r²SCAN gives MnCo2Ge (Fm-3m) (-2% biaxial strain in the (111) plane) a computed energy band gap of 0.00 eV. In experiments on unstrained MnCo2Ge (L21 Heusler, Fm-3m), the band gap is 0 eV (metallic, no gap).